3R-copper indium oxide (10-10) surface, film thickness 5.7 Å; PBE; surface energy 1.25 J/m²
WHfSTe3, neutral vacant W site in a sheet, 36-atom simulation cell; r²SCAN (remark: doubtful); work function 4.98 eV
cadmium monosulfide in P-3m1, trigonal; HSE06@PBE; calculated widest gap near the Fermi level 1.499 eV; calculated gap between filled and empty levels 1.499 eV [observed: CdS (hexagonal (greenockite)): band gap = 2.42 eV (direct)]
Ti2Al2CN in Imm2, orthorhombic; PET-MAD-S 1.6 (machine-learned potential) (remark: without LO-TO splitting); top optical phonon 710 cm⁻¹
ScAlN2 in Pmmn, (010) surface, 6.5 Å film; PBEsol; mean distance to the nearest neighbour 2.076 Å; distance between the film's outermost nuclei 4.399 Å; shortest distance between two atoms 2.007 Å
ordered K0.5Li0.5Ta0.5Nb0.5O3 in R3, rhombohedral; HSE06@PBE; calculated band gap 4.59 eV
iron monoselenide in P4/nmm, tetragonal, free-standing 2D crystal, 3-layer stack; rev-vdW-DF2 (remark: doubtful); work function 4.58 eV [observed: FeSe (P4/nmm): work function = 5.05 eV (on the (001) face, by laser photoemission, on a cleaved crystal)]
1T-platinum(IV) selenide, free-standing 2D crystal, number of layers: 1; PBE; electron affinity 4.31 eV
silicon(IV) oxide, film, in (0001) orientation,, approximately 7 Å thick, with Se on the outermost O sites; PBE; mean distance to the nearest neighbour 1.711 Å; height between the outermost atoms 8.524 Å; distance from a replaced site to the nearest atom of the rest of the film 2.083 Å
ordered Hf0.5Ti0.5O2 in C2/m, monoclinic; PBE; lattice constant a 12.73 Å; lattice constant b 3.881 Å; lattice constant c 6.848 Å; density 5.955 g/cm³; mean distance to the nearest neighbour 1.913 Å; β of the conventional cell 106.8 ° [observed: Hf0.5Ti0.5O2 (Pbcn): density = 7.21 g/cm³]
ε-iron monosilicide (001) surface in P2_13, cubic, film thickness 8.8 Å; r²SCAN (remark: doubtful); work function 4.61 eV
ordered Hf0.5Zr0.5O2 (010) surface in Cmmm, orthorhombic, film thickness 6.9 Å; PBE; surface energy 0.70 J/m²
SrPbF4 in R-3m; PBE; volume 17.3 Å³ per atom
RuIr (11-20) surface in R-3m, rhombohedral, film thickness 4.0 Å; PET-MAD-S 1.6 (machine-learned potential); surface energy 3.06 J/m²
PtSeTe in P3m1, trigonal, neutral Te-on-Pt antisite, 27-atom simulation cell; PBE; density of states within about 0.4 eV of the Fermi level 0.350 states/eV per atom
AgHf2N3 (11-20) surface in R-3m, rhombohedral, film thickness 6.5 Å; PBEsol; surface energy 1.79 J/m²
SrNi2Ge2 (101) surface in I4/mmm, tetragonal, film thickness 11.5 Å; LDA; calculated band gap 0.00 eV [observed: bulk SrNi2Ge2 (ThCr2Si2 type, I4/mmm): band gap = 0 eV (a metal, no gap)]
ordered GaAlSe2.5S0.5 in Cm, monoclinic; PET-OMAD-S (machine-learned potential); energy of formation -0.65 eV per atom
zinc-blende ZnS in F-43m; PBEsol; volume 19.7 Å³ per atom [observed: volume = 19.09 Å³/atom (diffraction)]
MoCrC2 (10-10) surface in P-3m1, trigonal, film thickness 9.7 Å; PBE+D2 (remark: doubtful); calculated band gap 0.00 eV
InPb4Te5 (110) surface in I4/mmm, tetragonal, film thickness 12.8 Å; r²SCAN; work function 4.17 eV
TaWMoP3 in P3m1, neutral P vacancy (next to 3 Mo and 3 Ta), 24-atom cell, from the pure elements; PBE (remark: doubtful: it includes the strain energy of another functional's geometry); defect formation energy 3.29 eV
MoSSe in P-6m2, Te substituting for S, 1 in 8; LDA; substitution energy 1.34 eV
FeNiAs4 (11-20) surface in R-3m, rhombohedral, film thickness 4.1 Å; rSCAN (remark: doubtful); density of states within about 0.2 eV of the Fermi level 0.730 states/eV per atom